Computed values

We ran DFT (r2SCAN) on InAl2Sb3 [#1] and found that its lattice constant a is 4.454 Å, its lattice constant b is 7.723 Å and its lattice constant c is 11.78 Å.
When Zn substituting for Al in BaAlGe [P-6m2] (under +2.25% of biaxial strain in the (0001) plane (on the ordered crystal's own axes), 1 in 8) is calculated with DFT-PBE, the lattice constant a is 4.482 Å, the lattice constant c is 5.087 Å, the mean distance from the doped site to its 3 nearest neighbours is 2.570 Å and the change in volume per atom is -0.419 %.
We ran DFT-PBEsol on Sb substituting for Sn in kesterite Cu2ZnSnSe4 [I-4] (1 in 4) and found that its lattice constant a is 5.685 Å, its lattice constant c is 11.32 Å, its mean distance from the doped site to its 4 nearest neighbours is 2.678 Å and its change in volume per atom is 0.562 %.
We ran DFT-PBEsol on PbSnSTe [R3m] and found that its lattice constant a is 4.312 Å and its lattice constant c is 21.02 Å.
When TaNbCN [#6] is calculated with DFT-PBEsol, the lattice constant a is 4.411 Å, the lattice constant b is 4.412 Å and the lattice constant c is 6.966 Å.
We ran DFT-PBEsol on S incorporated on the Se sublattice (next to 3 Cd and 3 Sn) in SnCd2Se2Te [#156] (substitution level 1/8) and found that its lattice constant a is 4.137 Å, its lattice constant c is 10.06 Å, its mean distance from the doped site to its 6 nearest neighbours is 2.834 Å and its change in volume per atom is -0.841 %.
When CrAlO2Cl2 [#25] is calculated with rVV10, the lattice constant a is 3.191 Å, the lattice constant b is 3.792 Å, the lattice constant c is 7.734 Å, the density is 3.227 g/cm³, the mean distance to the nearest neighbour is 2.078 Å and the mean distance from Cr to its 4 nearest neighbours is 2.010 Å.
When Zn incorporated on the In sublattice in InCu3O2 [#166] (substitution level 1/4) is calculated with DFT-PBEsol, the lattice constant a is 5.720 Å, the lattice constant c is 9.401 Å, the mean distance from the doped site to its 2 nearest neighbours is 1.983 Å and the change in volume per atom is -4.232 %.
We ran DFT-PBEsol on Se incorporated on the N sublattice (site 2 of 4) in ordered Ta0.5Nb0.5N [#25] (substitution level 1/12) and found that its lattice constant a is 2.980 Å, its lattice constant b is 8.746 Å, its lattice constant c is 5.161 Å, its mean distance from the doped site to its 6 nearest neighbours is 2.386 Å and its change in volume per atom is 5.254 %.
In the lab, LiNbF6 (R-3) shows a = 5.318, c = 13.586 Å (299 K, synchrotron powder XRD). We ran DFT-PBEsol on LiNbF6 [R-3] (remark: doubtful) and found that its lattice constant a is 5.503 Å.
We ran rev-vdW-DF2 on I incorporated on the Te sublattice (next to 3 Ge and 3 Sb) in Ge2SbAsTe5 [#156] (dopant: I, 20%) and found that its lattice constant a is 4.293 Å, its lattice constant c is 17.10 Å, its mean distance from the doped site to its 6 nearest neighbours is 3.331 Å and its change in volume per atom is 5.143 %.
When Pb incorporated on the In sublattice in zinc-blende InP (substitution level 1/27) is calculated with DFT-PBEsol, the lattice constant a is 5.898 Å, the mean distance from the doped site to its 4 nearest neighbours is 2.664 Å and the change in volume per atom is 1.006 %.
We ran DFT-PBEsol on B substituting for C in Si3CGe2 [P3m1] (under +2.25% of biaxial strain in the (0001) plane (on the ordered crystal's own axes), 1 in 4) and found that its lattice constant a is 3.724 Å, its lattice constant c is 9.080 Å, its mean distance from the doped site to its nearest neighbour is 1.990 Å and its change in volume per atom is 0.953 %.
When Se incorporated on the I sublattice in NaAlAsI [#69] (ε_biaxial = +1%, strain plane (010) in the ordered-cell basis, Se doping level 12.5%) is calculated with DFT-PBE, the lattice constant a is 6.981 Å, the lattice constant b is 11.00 Å, the lattice constant c is 11.83 Å, the mean distance from the doped site to its 2 nearest neighbours is 2.491 Å and the change in volume per atom is -0.686 %.
When B incorporated on the C sublattice (site 3 of 3) in Si5C3Ge2 [#160] (dopant: B, 8.33%) is calculated with DFT-PBEsol, the lattice constant a is 3.259 Å, the lattice constant c is 44.57 Å, the mean distance from the doped site to its 4 nearest neighbours is 1.966 Å and the change in volume per atom is 1.556 %.
When Ta substituting for Hf (site 2 of 2) in Hf2TiNbN4 [P2/m] (1 in 8) is calculated with DFT-PBE, the lattice constant a is 5.397 Å, the lattice constant b is 3.147 Å, the lattice constant c is 5.457 Å, the mean distance from the doped site to its 6 nearest neighbours is 2.204 Å and the change in volume per atom is -0.569 %.
We ran DFT-PBE on ordered Sn0.25Si0.25Ge0.5 [#160] and found that its lattice constant a is 4.173 Å and its lattice constant c is 20.52 Å.
We ran DFT (LDA) on S incorporated on the O sublattice (next to 1 Al) in ordered InGa0.5Al0.5O3 [#187] (substitution level 1/24) and found that its lattice constant a is 3.272 Å, its lattice constant c is 12.12 Å, its mean distance from the doped site to its nearest neighbour is 2.171 Å and its change in volume per atom is 3.076 %.
Experiment gives VS (Pnma) a = 5.854, b = 3.31, c = 5.825 Å (diffraction, on the paper's own axes). Experiment gives VS (hexagonal, P63/mmc) a density of 4.89 g/cm³ (theoretical density). When MnP-type VS is calculated with DFT-PBE, the lattice constant a is 5.851 Å, the lattice constant b is 3.216 Å, the lattice constant c is 5.804 Å, the density is 5.049 g/cm³, the mean distance to the nearest neighbour is 2.335 Å and the shortest distance between two atoms is 2.335 Å.
We ran DFT-PBE on BeHg2Zn2Te5 [#160] and found that its lattice constant a is 4.425 Å, its lattice constant c is 54.79 Å, its density is 6.322 g/cm³, its mean distance to the nearest neighbour is 2.669 Å and its shortest distance between two atoms is 2.441 Å.
When Ba2AgSb [#225] is calculated with DFT (r2SCAN), the lattice constant a is 8.330 Å.
In experiments on Ti2Te2P (R-3m), a = 3.639, c = 28.488 Å (3R-Ta2CS2 type, hexagonal setting, powder X-ray diffraction). We ran PBE+D3(BJ) on Ti2Te2P [R-3m] and found that its lattice constant a is 3.594 Å, its lattice constant c is 27.71 Å, its density is 6.138 g/cm³, its mean distance to the nearest neighbour is 2.574 Å and its mean spacing of the layers is 9.235 Å.
When Cl substituting for Se in chalcopyrite CuGaSe2 [I-42d] (12.5% Cl) is calculated with DFT-PBEsol, the lattice constant a is 5.576 Å, the lattice constant c is 11.27 Å, the mean distance from the doped site to its 4 nearest neighbours is 2.560 Å and the change in volume per atom is 1.995 %.
We ran PBE+D3(BJ) on an atomically thin sheet of Hf2P3I3 [#6] (layer number N = 1) (remark: doubtful: differences from other cells or methods may come from unequal k-meshes, smearings or other settings) and found that its lattice constant a is 3.819 Å and its lattice constant b is 5.809 Å.
We ran DFT-PBEsol on Hg incorporated on the Ga sublattice in ordered AgGa0.5Al0.5Se2 [#82] (substitution level 1/4) and found that its lattice constant a is 5.900 Å, its lattice constant c is 11.31 Å, its mean distance from the doped site to its 4 nearest neighbours is 2.629 Å and its change in volume per atom is 1.301 %.
When MoSeTe [#160] is calculated with PBE+D3(BJ), the lattice constant a is 3.390 Å, the lattice constant c is 19.68 Å, the density is 7.697 g/cm³, the mean distance to the nearest neighbour is 2.594 Å and the mean spacing of the layers is 6.559 Å.
We ran DFT (r2SCAN) on Sb incorporated on the Mg sublattice in PbMgSe2 [#166] (substitution level 1/7) and found that its lattice constant a is 4.093 Å, its lattice constant c is 20.98 Å, its mean distance from the doped site to its 6 nearest neighbours is 2.872 Å and its change in volume per atom is 1.867 %.
We ran DFT-PBEsol on Na incorporated on the Ag sublattice in Cs2AgBiBr6 double perovskite (substitution level 1/4) and found that its lattice constant a is 11.23 Å, its mean distance from the doped site to its 6 nearest neighbours is 2.807 Å and its change in volume per atom is 1.029 %.
We ran DFT-PBEsol on Au substituting for Mg in MgLa6Al [P4/mmm] (1 in 4) and found that its lattice constant a is 4.913 Å, its lattice constant c is 9.918 Å, its mean distance from the doped site to its 12 nearest neighbours is 3.454 Å and its change in volume per atom is -1.383 %.
We ran rev-vdW-DF2 on HfVSe4 [#12] and found that its lattice constant a is 13.66 Å, its lattice constant b is 3.561 Å, its lattice constant c is 6.185 Å, its density is 6.738 g/cm³, its mean distance to the nearest neighbour is 2.561 Å and its β of the conventional cell is 116.7 °.
When unstrained RuBr3 (P63/mcm) is measured, a = 6.487, c = 5.859 Å (293 K, diffraction). When RuBr3 [#193] (biaxially strained by +1.2% in the (0001) plane) is calculated with rev-vdW-DF2, the lattice constant a is 6.485 Å and the lattice constant c is 5.819 Å.
In the lab, BiTeCl (P63mc) shows a = 4.241 Å. We ran r²SCAN+D3(BJ) on BiTeCl [#186] and found that its lattice constant a is 4.261 Å, its lattice constant c is 12.62 Å, its density is 6.229 g/cm³, its mean distance to the nearest neighbour is 2.986 Å and its mean spacing of the layers is 6.308 Å.